We ran GAM on Sc2MgGeO6 (P-3m1) ((0001)-plane biaxial strain: -0.8%) (remark: without LO-TO splitting) and found that its highest zone-center phonon frequency is 761 cm⁻¹.
When SbAlF6 (R-3) is calculated with HSE06 (remark: without LO-TO splitting), the highest zone-center phonon frequency is 615 cm⁻¹.
We ran PBEsol on GaAl3C2O2 (Fmm2) (uniaxial strain ε = +0.8% along [010]) (remark: without LO-TO splitting) and found that its highest zone-center phonon frequency is 802 cm⁻¹.
When Pb4S2SeTe (Cm) is calculated with MACE-MPA-0 (machine-learned potential) (remark: doubtful: it relaxed to a cell whose proportions differ from the given one's by over 8%; without LO-TO splitting), the highest zone-center phonon frequency is 187 cm⁻¹.
We ran r2SCAN on Co2RhNb (P4/mmm) (remark: without LO-TO splitting) and found that its highest zone-center phonon frequency is 255 cm⁻¹.
When Sn3TiS3Se5 (P3m1) (uniaxial [1-100] strain of +1.6%, laterally clamped) is calculated with rVV10 (remark: without LO-TO splitting), the highest zone-center phonon frequency is 300 cm⁻¹.
We ran MACE-MPA-0 (machine-learned potential) on TiLaAs2 (R-3m) (remark: without LO-TO splitting) and found that its highest zone-center phonon frequency is 208 cm⁻¹.
We ran optB88-vdW on LaMgGe2 (P4/mmm) (lattice fixed to that of MgLaSn2) (remark: without LO-TO splitting) and found that its highest zone-center phonon frequency is 171 cm⁻¹.
We ran PET-OMat-S (machine-learned potential) on Ti2AgAl3 (Cmmm) (+1.5% biaxial strain in the (010) plane) (remark: without LO-TO splitting) and found that its highest zone-center phonon frequency is 315 cm⁻¹.
We ran PBEsol on IrLaCa2Sr (P4/mmm) (remark: without LO-TO splitting) and found that its highest zone-center phonon frequency is 210 cm⁻¹.
We ran r2SCAN on Ga3In4P2As5 (R3m) (remark: without LO-TO splitting) and found that its highest zone-center phonon frequency is 335 cm⁻¹.
When Al4PAs3 (P-4m2) is calculated with r2SCAN (remark: without LO-TO splitting), the highest zone-center phonon frequency is 438 cm⁻¹.
We ran PBEsol on Zr2GeN (P63/mmc) (remark: without LO-TO splitting) and found that its highest zone-center phonon frequency is 537 cm⁻¹.
When L12 Pt3Ag (Pm-3m) (+1.6% uniaxial strain along [001]) is calculated with r2SCAN (remark: without LO-TO splitting), the highest zone-center phonon frequency is 198 cm⁻¹.
When Zn2La3Si (P4/mmm) is calculated with PBEsol (remark: without LO-TO splitting), the highest zone-center phonon frequency is 236 cm⁻¹.
We ran r²SCAN+D4 on AlAgSiS4 (I-4) (remark: without LO-TO splitting) and found that its highest zone-center phonon frequency is 528 cm⁻¹.
When BiAsSe2Te (P21/m) (at 3 GPa) is calculated with r²SCAN+D3(BJ) (remark: without LO-TO splitting), the highest zone-center phonon frequency is 224 cm⁻¹.
When ReNb3S8 (R3m) is calculated with rVV10 (remark: without LO-TO splitting), the highest zone-center phonon frequency is 387 cm⁻¹.
We ran PBEsol on Nb5Mn (Cmmm) (remark: without LO-TO splitting) and found that its highest zone-center phonon frequency is 256 cm⁻¹.
When Pt2CoSc3 (P4/mmm) is calculated with HSE06 (remark: without LO-TO splitting), the highest zone-center phonon frequency is 270 cm⁻¹.
We ran PBEsol on CuRuTa2 (Cmmm) (remark: without LO-TO splitting) and found that its highest zone-center phonon frequency is 222 cm⁻¹.
We ran PBEsol on Ga3ZnCa (I-4m2) (remark: without LO-TO splitting) and found that its highest zone-center phonon frequency is 248 cm⁻¹.
In experiments on BeTe (F-43m), the highest zone-centre phonon is 461 cm⁻¹ (film, Raman scattering). When wurtzite BeTe (P = 4 GPa) is calculated with PBEsol (remark: without LO-TO splitting), the highest zone-center phonon frequency is 548 cm⁻¹.
We ran HISS on Ta2Si (I4/mcm) (uniaxial strain ε = +2.4% along [100]) (remark: without LO-TO splitting) and found that its highest zone-center phonon frequency is 458 cm⁻¹.